DFT results

orthorhombic In2 S3 (Imm2) by hybrid DFT (HSE06) -> mean atomic volume 27 Å3/atom; vs experiment: In2 S3 (R-3c): volume = 21.83 Å³/atom (diffraction)
CaHfPt2 (P4/mmm) by DFT (r2SCAN) -> mean atomic volume 20 Å3/atom
orthorhombic Rb2 Sb4 Zn5 (Cmcm) by r²SCAN+rVV10 -> mean atomic volume 26 Å3/atom; vs experiment: volume = 26.49 Å³/atom (200 K, diffraction)
monoclinic As2 B1 Cs3 (C2/c) by hybrid DFT (HSE06) -> mean atomic volume 40 Å3/atom
Y2ThPd (Pnma) by DFT (r2SCAN) -> mean atomic volume 29 Å3/atom
AuTl2Sn3 (Cm) by DFT (r2SCAN) -> mean atomic volume 28 Å3/atom
cubic Fe3 H1 Ni1 (Pm3̄m) by DFT (r2SCAN) -> mean atomic volume 10 Å3/atom
tetragonal O2 Pr2 Te1 (I4/mmm) by hybrid DFT (HSE06) -> mean atomic volume 22 Å3/atom; vs experiment: volume = 21.16 Å³/atom (diffraction)
Ba3Sc4O9 (R-3) by hybrid DFT (HSE06) -> mean atomic volume 14 Å3/atom
tetragonal Hf1 Sc1 Sn1 (P4/nmm) by DFT-PBEsol -> mean atomic volume 23 Å3/atom
tetragonal Al6 Fe5 (I4/mmm) by DFT (r2SCAN) -> mean atomic volume 13 Å3/atom
Ag4HgGe2S7 (Cc) by r²SCANh -> mean atomic volume 23 Å3/atom; vs experiment: volume = 22.32 Å³/atom (diffraction)
tetragonal Ag1 Cu1 Sn1 Te4 Zn1 (I4̄) by r²SCAN+rVV10 -> mean atomic volume 30 Å3/atom
La₂Ti₂O₇ pyrochlore by hybrid DFT (HSE06) -> mean atomic volume 13 Å3/atom; vs experiment: La2Ti2O7 (P21): volume = 12.65 Å³/atom (diffraction)
hexagonal Cr1 Nb1 O6 Sr2 (P6₃/mmc) by r²SCAN+U -> mean atomic volume 13 Å3/atom
antifluorite K2O (Fm-3m) by DFT (r2SCAN) -> mean atomic volume 21 Å3/atom; vs experiment: volume = 22.22 Å³/atom (diffraction)
PdAu4In2 (Cmmm) by DFT (r2SCAN) -> mean atomic volume 19 Å3/atom
GaGeS (R-3m) by vdW-DF3-opt2 -> mean atomic volume 23 Å3/atom
monoclinic Au5 Ca4 Ge3 (Cm) by DFT (r2SCAN) -> mean atomic volume 21 Å3/atom
rhombohedral Ga1 Mg2 O6 Sb1 (R3) by hybrid DFT (HSE06) -> mean atomic volume 10 Å3/atom
trigonal Hf1 Nd1 O6 Sb1 (P312) by hybrid DFT (HSE06) -> mean atomic volume 14 Å3/atom
cubic Ag6 Br8 Hg1 (Fm3̄m) by DFT (r2SCAN) -> mean atomic volume 26 Å3/atom
monoclinic Pd1 S6 Ta2 (C2/m) by vdW-DF3-opt2 -> mean atomic volume 19 Å3/atom; vs experiment: volume = 19.25 Å³/atom (diffraction)
Hf2TiTe2 (I4/mmm) by optB86b-vdW -> mean atomic volume 24 Å3/atom